First-principles data

[DFT-PBEsol] monoclinic Ag2Cu2NiPdSn2 (Pm), 2 + 2 superlattice: formation energy per atom = -0.1 eV/atom
[GFN1-xTB (tight binding)] NbMoSe2S2 (P3m1), 4 + 4 superlattice: mean atomic volume = 18 Å3/atom
[revTPSS] cubic Li2AgBi (F-43m) (remark: doubtful: it includes the strain energy of another functional's geometry): formation energy per atom = -0.3 eV/atom
[rSCAN] GeBiSbS4, 2D sheet, two layers, parallel, S over S (remark: doubtful): work function φ = 6.3 eV
[PBE+D3(BJ)] InS, 2D sheet: theoretical band gap Eg = 1.9 eV
[SevenNet-0 (machine-learned potential)] monoclinic GaAlO3 (Cm): mean atomic volume = 10 Å3/atom
[DFT-PBEsol] tetragonal PbZrO3 (P4mm): electron band mass = 0.33 m0
[PET-OMat-S (machine-learned potential)] trigonal GaInNAs (P3m1): shear modulus (VRH average) = 13.98 GPa, isotropic Young's modulus in the Voigt–Reuss–Hill (VRH) scheme = 39.20 GPa, elastic stiffness constant C11 = 67.80 GPa, elastic stiffness constant C12 = 58.70 GPa, elastic stiffness constant C13 = 57.92 GPa, elastic stiffness constant C33 = 151.4 GPa
[PET-OMat-S (machine-learned potential)] IrCu3 (R-3m): mean atomic volume = 13 Å3/atom
[DFT-PBE] BaSrTi2O6 (P4mm), 1 + 1 superlattice: density = 5.382 g/cm³, mean nearest-neighbor separation = 2.084 Å, cell length a = 3.968 Å, c = 8.165 Å, average distance between Ba and its 12 nearest neighbours = 2.870 Å, average distance between Sr and its 12 nearest neighbours = 2.802 Å
[PET-MAD-S 1.6 (machine-learned potential)] orthorhombic WB4 (Immm): mean atomic volume = 8 Å3/atom [experiment: WB4 (P63/mmc): volume = 7.42 Å³/atom (diffraction)]
[HSE06@PBE] ZrAsBr, sheet, two layers, turned 180°, As over As (remark: doubtful): ionization potential = 4.7 eV